Simulation summary

[r2SCAN] iridium beryllium germanide (Ir2BeGe2) (P-3m1): volume = 14.5 Å³ per atom
[r2SCAN] ZnBeC2N4 (C222): volume = 11.1 Å³ per atom
[PBE] ScZnSi (P63/mmc): volume = 16.7 Å³ per atom
[r2SCAN+rVV10] InBiTeSe2 (R3m): volume = 29.0 Å³ per atom
[r2SCAN] Ba2TiNbO5S (P4mm): volume = 15.4 Å³ per atom
[r2SCAN] CaY2Ge (R-3m): volume = 35.2 Å³ per atom
[r2SCAN+rVV10] magnesium chloride bromide (P3m1): volume = 24.3 Å³ per atom
[PBEsol] cubic perovskite CoMgH3: volume = 7.0 Å³ per atom
[r2SCAN+rVV10] rubidium zirconium selenide (Rb2ZrSe3) (Cmcm): volume = 33.9 Å³ per atom
[r2SCAN+rVV10] Rh-Au-Sn compound RhAu3Sn4 (P-3m1): volume = 21.4 Å³ per atom
[r2SCAN] Tl6TeI4 (P4/mnc): volume = 39.7 Å³ per atom
[r2SCAN+rVV10] tin(II) sulfide (P4/nmm): volume = 25.6 Å³ per atom; vs expt.: SnS (Pnma): volume = 24.31 Å³/atom (diffraction)
[r2SCAN+rVV10] CaCu2Si2 (I4/mmm): volume = 15.9 Å³ per atom; vs expt.: volume = 16.32 Å³/atom (diffraction)
[r2SCAN] sodium trichloride (R-3m): volume = 28.9 Å³ per atom
[r2SCAN+rVV10] Ag2GaAl2 (I4/mmm): volume = 16.5 Å³ per atom
[r2SCAN] B2 PdZr: volume = 18.6 Å³ per atom